DFT results

2H-WSe2, (0001) plane strained biaxially by -2.25%, remaining dimensions unchanged
functional: PET-MAD-S 1.6+D3(BJ) (machine-learned potential)
remark: without LO-TO splitting
highest phonon wavenumber at q = 0 (without LO–TO splitting): 319 cm-1
measured: unstrained WSe2 (P63/mmc): highest zone-centre phonon 310 cm⁻¹ (resonant Raman scattering)

TiMoAl4 (Amm2, orthorhombic)
functional: DFT (PBEsol)
V/N: 15.2 A^3/atom